| Compound | Symmetry | Case | Theory | Remark | Result | lab value |
|---|---|---|---|---|---|---|
| La2O3 (lanthanum oxide) | P63mc, hexagonal | - | r2SCAN | - | calculated density 6.57 g/cm3; energy relative to the most stable decomposition products 68 meV per atom; cohesive energy (E_coh) 6.89 eV/atom | La2O3 (P-3m1): density 6560 kg/m³, cohesive energy 7.052 eV per atom (heats of formation) |
| Co2NS4 | Pca21, orthorhombic | - | r2SCAN+rVV10 | the magnetic order is undecided | magnetization M 0.29 μB per atom | - |
| Mo3Al2B12 | Cmmm, orthorhombic | - | r2SCAN | - | magnetization M 0.00 μB per atom | - |
| Li2Mg3SnP4 | I-42m, tetragonal | - | r2SCAN | - | magnetization M 0.00 μB per atom | - |
| Ti6InGa | Pmma | - | r2SCAN | - | magnetization M 0.00 μB per atom | - |
| Ti2TaSn2C2 | R-3m | - | r2SCAN | - | rigidity modulus 82 GPa; tensile modulus 206 GPa | - |
| Ti2Ge | I4/mmm, tetragonal | - | r2SCAN | - | rigidity modulus 66 GPa; tensile modulus 169 GPa | - |
| Hf2(CN2)N2(10-11) slab | P-3m1, trigonal | - | r2SCAN+rVV10 | - | specific surface energy 1.22 J m-2 | - |
| Ni3Al2Si3 | R3m | - | r2SCAN | - | rigidity modulus 97 GPa; tensile modulus 243 GPa | - |
| Ni8Pt8B | Amm2, orthorhombic | - | r2SCAN | - | calculated density 15.61 g/cm3; energy relative to the most stable decomposition products 20 meV per atom; cohesive energy (E_coh) 5.37 eV/atom; Fermi-level density of states 0.89 per eV per atom | - |
| MgHgTe2 | R3m, rhombohedral | neutral Te vacancy defect, Te-rich | r2SCAN+rVV10 | - | energy of formation 1.82 eV | - |
| CdAl2S4 | Pnma | - | a learned potential, on a structure that the potential relaxed and DFT didn't | - | MLIP-relaxed volume (no DFT relaxation) 22.00 A^3/atom; E_f (MLIP energy and geometry, not DFT-relaxed) -1.174 eV/atom; machine-learned force field energy above the hull of competing phases (MLFF-optimised geometry, not optimised by DFT) 28 meV per atom | CdAl2S4 (I-4): volume 22.82 Å³/atom (diffraction) |